DFT results

silver zinc phosphate (I4̄) / r²SCAN / V/N: 14.2 Å^3/atom [measured: AgZnPO4 (P21/c): volume 14.08 Å³/atom (296 K, diffraction)]
GaAl₆P₄As₃ (R3m), neutral arsenic vacancy (V_As) (site 1 of 3), 42-atom cell / LDA (remark: doubtful: the moment doesn't fit the electron count, so bands are partly filled on this k-mesh) / net spin magnetic moment per cell: 0.749 μB / highest spin moment of any atom: 0.227 μB
Ba₂Ge₂As₃P (C2) / CAM-B3LYP / calculated energy band gap: 3.08 eV
BaZn₂ (Imma), lanthanum substitutional on barium (La_Ba), 1 in 8 / MS-B86bl / average DOS within approximately ±0.4 eV of the Fermi level: 0.648 states/eV per atom
InBiO2 (R-3m), Pb substituting for In, 1 in 7 / OFR2 / average DOS within approximately ±0.4 eV of the Fermi level: 0.132 states/eV per atom
stannite Cu2ZnSiTe4 (I-42m), Mo substituting for Zn, 1 in 4 / PBEsol+DMFT / maximum long-time d-shell magnetic moment in the paramagnetic phase: 1.777 μB / largest equal-time local magnetic moment of any d shell: 2.378 μB
KGdS2 (R-3m), (11-20) surface, 6.1 Å film / HISS / calculated energy band gap: 2.85 eV [measured: KGdS2 (R-3m): band gap 3.76 eV (doped, band edge in photoluminescence excitation)]
(112̄0) Nb₄AuAlC₂ surface (P6̄m2), 6.2 Å film / HSE06 (remark: doubtful: the cells may differ in a second way, such as a distortion that only some of them made, so their differences needn't come from the stated change) / workfunction: 3.52 eV
Zr₃Rh₂AuAl₃ (P6̄2m), neutral aluminum vacancy (V_Al), 27-atom cell / r²SCAN+SOC / average DOS within approximately ±0.4 eV of the Fermi level: 0.429 states/eV per atom
TiZnIn₂ (P4/mmm), manganese substitutional on titanium (Mn_Ti), 12.5% Mn / r²SCAN (remark: doubtful) / net spin magnetic moment per cell: 4.373 μB
PbZn₃S₄ (P4̄3m), bismuth substitutional on lead (Bi_Pb), 1 in 4 / r²SCAN / lattice parameter a: 5.696 Å / mean dopant-site bond length (CN = 4): 2.707 Å / relative change in volume per atom: 0.189 %
SrSnS2 (Pmn21), neutral Sn vacancy, 32-atom cell, from the pure elements / N12 / E_form: 0.69 eV
ordered Ga₀.₈₇₅Al₀.₁₂₅As (Cm), neutral antisite arsenic on the gallium sublattice (As_Ga) (site 3 of 7), 48-atom cell / r²SCAN / net spin magnetic moment per cell: 0.000 μB / highest spin moment of any atom: 0.000 μB
YIn₃ (C2/m), neutral yttrium vacancy (V_Y) (site 2 of 2), 36-atom cell / HSE06 / average DOS within approximately ±0.4 eV of the Fermi level: 0.385 states/eV per atom
Zr2Ti2VC5 (R-3m), Si substituting for C (next to 3 Ti and 3 Zr), 1 in 20 / PET-OMAD-S (machine-learned potential) / substitution energy E_sub: 2.81 eV
Zr₃Ti₃Ge₂P (P6̄2m) / r²SCAN+SOC / average DOS within approximately ±0.4 eV of the Fermi level: 0.430 states/eV per atom
In₄SiCS₂ (I4̄2m) / MS1 / E_form: 0.05 eV/atom
AgAl₅ (P3m1), indium substitutional on aluminum (In_Al) (site 6 of 10), 1 in 40 / r²SCAN / lattice parameter a: 2.867 Å / relative change in volume per atom: 1.253 %
Ni₇B₃ (P6₃mc), neutral antisite boron on the nickel sublattice (B_Ni) (site 2 of 3), 40-atom cell, Ni-rich / optPBE-vdW (remark: doubtful: it includes the strain energy of another functional's geometry) / E_form: 2.45 eV
(101̄0) Al₅Si surface (P6̄2m), 12.7 Å film / HSE06 / workfunction: 4.24 eV
GeBi₄S₇ (Cm), arsenic substitutional on bismuth (As_Bi) (site 2 of 4), 1 in 12 / r²SCAN+rVV10 / lattice parameter a: 13.06 Å / b-axis lattice constant: 3.955 Å / unit cell dimension c: 11.84 Å / mean dopant-site bond length (CN = 6): 2.744 Å / relative change in volume per atom: -0.495 %
Mg3Y3PtSi2 (P-62m), (10-10) surface, 12.4 Å film / PET-OMat-S (machine-learned potential) / γ_surf: 1.20 J/m^2
KZrSe2F (P21/m), S substituting for Se (5-fold site), 1 in 16 / r²SCAN / calculated largest eigenvalue gap in the neighborhood of the Fermi level: 1.540 eV / calculated gap between the highest occupied and lowest unoccupied levels: 1.540 eV
CrB4 (Immm) / r²SCAN / average DOS within approximately ±0.4 eV of the Fermi level: 0.127 states/eV per atom / GH: 273.4 GPa / Hill-averaged Young's modulus: 622.7 GPa / Poisson's ratio from the Hill-averaged bulk and shear moduli: 0.139 / polycrystalline longitudinal sound velocity: 12.32 km s⁻¹ / polycrystalline transverse sound velocity: 7.977 km s⁻¹